Benchmark for CsTe2O6 (Fd-3m)

### Lattice constant a
| source | value | notes |
|---|---|---|
| r2SCAN meta-GGA | 10.45 Å | calculated |
| GGA-PBE | 10.57 Å | calculated |
| lab | 10.321 Å | 233 K, diffraction |

### Volume
| source | value | notes |
|---|---|---|
| GGA-PBE | 16.43 Å³/atom | calculated |
| r2SCAN meta-GGA | 15.83 Å³/atom | calculated |
| GGA-PBEsol | 15.88 Å³/atom | calculated |
| MACE-MPA-0 (machine-learned potential) | 16.37 Å³/atom | calculated |
| r2SCAN+D4 | 15.73 Å³/atom | calculated |
| lab | 15.27 Å³/atom | 233 K, diffraction |